First-principles data

ZrPt2Se6 (C2/m) was studied in r2SCAN, where its calculated energy gap equals 0.73 eV.
Within HSEsol, triclinic C18H14O2S2 (P-1) (at p = 4 GPa) is found to have a calculated energy gap of 0.97 eV.
4H-Ge (P63/mmc) (+1.5% shear strain between [11-20] and [1-100]) was studied in GFN1-xTB (tight binding), where its calculated energy gap equals 0.00 eV.
rhombohedral Al7Sb5As2 (R3m) (at p = 1.5 GPa) was studied in HSE06, where its calculated energy gap equals 1.22 eV.
Within WC, monoclinic Pt5S (C2/m) is found to have a calculated energy gap of 0.00 eV.
monoclinic potassium fluoroselenite (P21/m) was studied in PBEsol, where its calculated energy gap equals 3.20 eV.
Within r²SCAN+D3(BJ), rhombohedral CS14 (R-3m) (at p = 8 GPa) is found to have a calculated energy gap of 2.22 eV.
triclinic ordered FeSbSe0.75S0.25 (P1) was studied in HSE06, where its calculated energy gap equals 1.20 eV.
orthorhombic ordered InAs0.25Sb0.75 (Fmm2) was studied in HSE06, where its calculated energy gap equals 0.22 eV.
monoclinic Y3ScGa2Se6 (Cm) (biaxially strained by +0.8% in the (100) plane) was studied in r²SCAN+SOC, where its calculated energy gap equals 0.00 eV.
rhombohedral Zr2In2C (R-3m) was studied in HSE06, where its calculated energy gap equals 0.00 eV.
Ta3NbMo2 (I4/mmm) (+1% biaxial strain in the (001) plane, other dimensions held) was studied in AM05, where its calculated energy gap equals 0.00 eV.
Within QSGW, B1 thallium monochloride (biaxially strained by -2% in the (110) plane) is found to have a calculated energy gap of 3.90 eV. Experimentally, unstrained TlCl (Pm-3m) has a band gap of 3.2 eV (single crystal, luminescence excitation spectra).
rhombohedral NaScO2 (R-3m) was studied in mTASK, where its calculated energy gap equals 5.54 eV.
tetragonal Pb2AgCuS2F2 (P-4m2) was studied in GW (G0W0@PBE), where its calculated energy gap equals 1.56 eV.
β-cristobalite silicon(IV) oxide (I-42d) was studied in HSE06, where its calculated energy gap equals 7.59 eV. Measurements on SiO2 (phase not stated) find a band gap of 9.0 eV (indirect).
Within r²SCAN+D3(BJ)-ATM, monoclinic NbSn2Se2S4 (C2/m) (biaxially strained by +1.5% in the (001) plane) is found to have a calculated energy gap of 0.00 eV.
Within B3LYP, BaHfAsPO8 (Cm) (+2.4% biaxial strain in the (100) plane) is found to have a calculated energy gap of 6.55 eV.
monoclinic CdZn5STe3Se2 (Pm) was studied in PBEsol, where its calculated energy gap equals 0.72 eV.
Within evGW0@r²SCAN, monoclinic Sc2In2As3F3 (C2) (lattice fixed to that of Sc2In2P3F3) is found to have a calculated energy gap of 0.72 eV.
Within LDA (VWN), tetragonal Ti2IrPtCu2Al2 (P-4m2) is found to have a calculated energy gap of 0.00 eV.
monoclinic Ga3B5N6Sb2 (Pm) (at p = 2.5 GPa) was studied in PBEsol, where its calculated energy gap equals 0.00 eV.
WSeTe (C2/m) (C2/m order with 65% unlike pairs) was studied in HSE06+D3(BJ), where its calculated energy gap equals 1.38 eV.
HfSiO4 (I41/amd) (+1% uniaxial strain along [001]) was studied in DD-PBE0, where its calculated energy gap equals 7.99 eV. In the lab, unstrained HfSiO4 (amorphous) shows a band gap of 6.0 eV.
TeS (P1) (at 0.5 GPa) was studied in WC, where its calculated energy gap equals 0.52 eV.
Within evGW0@r²SCAN, LiGaCl4 (I-4) is found to have a calculated energy gap of 8.46 eV.
tetragonal Ti4MoCu3 (P4/mmm) (ε_[100] = -2.4%, uniaxial) was studied in LDA, where its calculated energy gap equals 0.00 eV.
trigonal BaScO6I (P312) was studied in HSE06, where its calculated energy gap equals 4.18 eV.
Within r²SCAN+D3(BJ), GeSn3S5Te3 (P3m1) (on the lattice of ZrSn3S5Te3) is found to have a calculated energy gap of 0.00 eV.
tetragonal MnRh2In (P4/mmm) (+2% (001) biaxial strain, out-of-plane dimension fixed) was studied in LAK, where its calculated energy gap equals 0.00 eV.
Within PBE0, trigonal ordered In0.75Al0.25P0.5As0.5 (P3m1) is found to have a calculated energy gap of 1.77 eV.
ScAl3N4 (R3m) was studied in TASK, where its calculated energy gap equals 4.16 eV.